Simulation summary

Crystal, Symmetry, Theory, Atomic volume [Å3/atom], measured
K2CuAlSb2, Ibam, r²SCAN, 28.2, -
Li₇Al, #225, PBE, 17.9, -
TbPd₂AgIn₂, #164, PBE, 20.4, -
Ba₂FeZrO₆, #166, r2SCAN+U, 13.6, -
BaFeO₃, #166, r2SCAN+U, 13.4, "BaFeO3 (R3m): volume = 13.08 Å³/atom (293 K, diffraction)"
Cs2Ga2Sn3O10, C2/m, r²SCAN, 13.8, -
Ra₂AcTaO₆, #146, r2SCANh, 17.9, -
Ag₄U₃O₁₁, #123, r2SCAN+U, 16.8, -